PBEsol+U predicts that monoclinic GeLa2MgO6 (C2/m, no. 12) has a calculated band gap of 3.82 eV.

In the lab, unstrained Si3N4 (P63/m) shows a volume of 10.39 Å³/atom (200 K, diffraction). MACE-MPA-0 (machine-learned potential) gives beta-Si3N4 (P63/m) (-2.25% uniaxial strain along [11-20]) a V/N of 10.5 Å^3/atom.